Within GGA-PBE, a neutral Si vacancy (site 1 of 3) in ordered Ge1.5Si1.5N4 [Pm, no. 6] (supercell size: 28 atoms, reference: pure elements) is found to have a formation energy of 11.1 eV.

In3PAs2 [C2, no. 5] was studied in SevenNet-l3i5+D3(BJ) (machine-learned potential), where its modulus of rigidity (Hill average) equals 25.13 GPa, its isotropic Young's modulus in the Voigt–Reuss–Hill (VRH) scheme equals 65.76 GPa, its Poisson's ratio (Hill) equals 0.308, its empirical-model Hv equals 3.794 GPa, its v_L (polycrystal) equals 4.149 km/s and its transverse acoustic velocity v_T in polycrystalline form equals 2.184 km/s.

Within GGA-PBEsol, Ta2TiVO8 [Cm, no. 8] is found to have a magnetization M of 0.2 Bohr magnetons per atom.

A 2D sheet of TiSnS4 [P2/m, no. 10] (layer number N = 1) was studied in PBE+D3(BJ) (remark: doubtful: the gap is so narrow that the bands may be crossed or inverted), where its calculated smallest direct gap equals 0.728 eV.

Within HSE06@PBE, a 2D sheet of PbBr2 [R-3m, no. 166] (layer number N = 1) is found to have an electron affinity (EA) of 4.0 eV.

Within HSE, BiSbSe3 [R3m, no. 160] (remark: doubtful: the step to a band edge, which was taken from another method's bands, may not hold here) is found to have a calculated E_gap of 0.2 eV.

Within GGA-PBEsol, the (1 1 0) surface plane of rock salt PbTe (thickness t = 9.1 Å) is found to have a surface energy σ of 0.3 J m-2.

Within r²SCAN, HfPtGe2 [Pmn2_1, no. 31] (remark: doubtful: it includes the strain energy of another functional's geometry) is found to have a ΔE_f of -0.5 eV atom⁻¹.

The (1 0 0) surface plane of Co2C [Pnnm, no. 58] (thickness t = 8.6 Å) was studied in r²SCAN, where its density of electronic states g(E) within roughly 0.2 eV on either side of the Fermi level equals 0.631 states/eV per atom, its spin polarization around the Fermi energy equals -48.35 % and its maximum atom-resolved spin moment equals 1.293 μB.

Pb at the Al position in C15 YAl2 (site fraction 1/16) was studied in GGA-PBEsol, where its density of electronic states g(E) within roughly 0.4 eV on either side of the Fermi level equals 0.469 states/eV per atom.

Within DFT-LDA, a sheet of SnBiSbTe4 [P21/m] (2 layers) is found to have an electron affinity (EA) of 4.5 eV.

Within GGA-PBEsol, the (100) surface of RuCoGeSi [P21] (4.6 Å film) is found to have a magnetization M of 0.2 Bohr magnetons per atom.

Within r²SCAN, Ge at the P position (site 3 of 3) in ordered InP0.5As0.5 [P1, no. 1] (site fraction 1/6) is found to have a substitution energy of 1.4 eV.

Within GGA-PBEsol, PbSi2C2Sn [Cm] is found to have a volumetric mass density of 6.241 g/cm3, a mean nearest-neighbour distance of 2.087 Å, an a of 21.05 Å, a unit-cell edge length b of 3.229 Å, a cell length c of 6.358 Å and a conventional unit cell angle β of 90.87 degrees.

The (10-10) surface plane of FeSb [P6_3/mmc, no. 194] (thickness t = 6.8 Å) was studied in GGA-PBEsol, where its mean nearest-neighbour distance equals 2.491 Å, its film thickness t from the outermost nuclear positions equals 5.601 Å and its shortest interatomic distance equals 2.412 Å.

KAg [P4/mmm] was studied in GGA-PBE, where its V/N equals 35 Å3/atom.

A 2D sheet of Cr3AlO4Cl4 [Amm2, no. 38] (2 ML) was studied in rev-vdW-DF2, where its maximum atom-resolved spin moment equals 2.826 μB.

Within HSE06@PBE, cubic BaZrO3 [Pm-3m] is found to have a calculated widest gap in the density of states around E_F of 5.100 eV and a calculated energy gap between occupied and unoccupied states of 5.100 eV. Measurements on BaZrO3 (Pm-3m) find a band gap of 5.0 eV (perovskite, powder, optical spectroscopy).

Within r²SCAN, Cs2AgInCl4F2 [I4/mmm, no. 139] is found to have a ΔE_f of -2.0 eV atom⁻¹.

Within r²SCAN, the (100) surface of Ti3CN2 [C2/m] (4.5 Å film) is found to have a density of electronic states g(E) within roughly 0.2 eV on either side of the Fermi level of 0.398 states/eV per atom.

Within GGA-PBE, Mn substituting for Co in B20 CoSi [P213] (1 in 16) (remark: doubtful: the moment doesn't fit the electron count, so bands are partly filled on this k-mesh) is found to have a calculated energy gap between occupied and unoccupied states of 0.000 eV.

A neutral Sb-on-Se antisite (6-fold site) in Sb2Se2Te [R3m] (under +3% of biaxial strain in the (0001) plane, 35-atom cell, from the pure elements) was studied in PBE+D3, where its formation energy equals 1.3 eV.

Within GGA-PBEsol, the neutral Y self-interstitial in LaYNb2O8 [C2, no. 5] (supercell of 24 atoms) is found to have a maximum host-atom displacement of 0.383 Å.

Within rev-vdW-DF2, the (0 0 1) surface plane of η-AuSn4 [Ccce, no. 68] (thickness t = 10.0 Å) is found to have a vacuum work function of 4.5 eV.